Computed values

DFT-PBEsol predicts that HfTi₃O₈ (hafnium titanium oxide) in Immm (+2.25% equibiaxial strain in (001)) has a volume of 11 Å³/atom. PET-OMat-S (machine-learned potential) predicts that the Mo-Ru compound Mo₃Ru₅ in Pmm2 (-3% equibiaxial strain in (001)) has a volume of 14 Å³/atom. PBE+U predicts that FeGe₂Mn₃O₈ in Imma has a volume of 12 Å³/atom. vdW-DF-cx predicts that HfO2 in P42/nmc (+2% biaxial strain in the (001) plane) has a volume of 11 Å³/atom. Experimentally, unstrained HfO2 (P21/c) has a volume of 11.53 Å³/atom (diffraction).